CsCuCl3 (P6122): theory against experiment

Volume
- calculated, r²SCAN: 27.79 Å³/atom
- calculated, r²SCAN+rVV10: 26.43 Å³/atom
- calculated, r²SCAN+U+rVV10: 26.43 Å³/atom
- measured: 26.94 Å³/atom (diffraction)